First-principles data

DFT-PBE predicts that CaMnBi2 [P4/nmm] (remark: not the ground state) has a volume per atom of 27.5 Å^3/atom. Experiment gives it a volume of 28.05 Å³/atom (diffraction).
PET-OMAD-S+D3(BJ) (machine-learned potential) predicts that In2SeS [No. 8] has a volume per atom of 25.9 Å^3/atom.
PBE+D3(BJ) gives In3AlGa2S2Se4 [Cm] a volume per atom of 25.8 Å^3/atom.
DFT-PBEsol predicts that Zr2AlN3 [No. 139] has a volume per atom of 10.9 Å^3/atom.
DFT-PBEsol gives cubic NbN a volume per atom of 10.5 Å^3/atom. When it is measured, the volume is 10.50 Å³/atom (diffraction).
DFT-r2SCAN predicts that MnP-type NiSi [Pnma] has a volume per atom of 11.9 Å^3/atom. In experiments on NiSi (Pnma), the volume is 12.15 Å³/atom (diffraction).
SevenNet-l3i5 (machine-learned potential) predicts that TiAg [No. 129] has a volume per atom of 17.6 Å^3/atom. Experiment gives TiAg (P4/mmm) a volume of 17.17 Å³/atom (diffraction).
PET-OMat-S (machine-learned potential) predicts that YNiSi3 [Cmmm] has a volume per atom of 16.4 Å^3/atom. In the lab, YNiSi3 (Amm2) shows a volume of 16.59 Å³/atom (diffraction).
DFT-PBEsol predicts that wurtzite CdSe has a volume per atom of 28.3 Å^3/atom. Experiment gives it a volume of 28.05 Å³/atom (diffraction).
EAM (force field) predicts that Pt3Au [No. 221] has a volume per atom of 15.5 Å^3/atom.
PET-OMAD-S (machine-learned potential) predicts that InGa2AsP2 [No. 99] has a volume per atom of 19.1 Å^3/atom.
PET-OMAD-S (machine-learned potential) gives rock-salt LaSe [No. 225] a volume per atom of 27.3 Å^3/atom. Measurements on LaSe (Fm-3m) find a volume of 27.65 Å³/atom (diffraction).
DFT (LDA) predicts that SiSn [F-43m] has a volume per atom of 26.2 Å^3/atom.
DFT-PBEsol predicts that alpha-MgH2 [P42/mnm] has a volume per atom of 10.0 Å^3/atom. Measurements on it find a volume of 10.27 Å³/atom (diffraction).
DFT-PBE gives MnAsO4 [No. 63] a volume per atom of 12.1 Å^3/atom. Experimentally, MnAsO4 (P21/c) has a volume of 11.89 Å³/atom (293 K, diffraction).
MACE-MPA-0 (machine-learned potential) predicts that Ba2SrZr3O9 [No. 164] has a volume per atom of 15.2 Å^3/atom.
DFT-PBEsol gives A15 W a volume per atom of 16.0 Å^3/atom. Measurements on W (Pm-3n) find a volume of 16.42 Å³/atom (diffraction).
PET-OMat-S (machine-learned potential) predicts that Ga2Te5 [No. 87] has a volume per atom of 34.0 Å^3/atom.
DFT-PBE gives InBi2GaO6 [R3] a volume per atom of 13.8 Å^3/atom.
DFT-PBEsol predicts that Ba2HgBi2 [No. 72] has a volume per atom of 38.5 Å^3/atom.
PET-MAD-S 1.6 (machine-learned potential) predicts that In2NAs [No. 160] has a volume per atom of 21.4 Å^3/atom.
DFT-PBEsol predicts that GaAlAs2 [No. 8] has a volume per atom of 23.0 Å^3/atom.
PET-OMAD-S (machine-learned potential) predicts that PtNiSi2 [No. 31] has a volume per atom of 13.4 Å^3/atom.
DFT-r2SCAN predicts that ScAl3O6 [Cm] has a volume per atom of 9.6 Å^3/atom.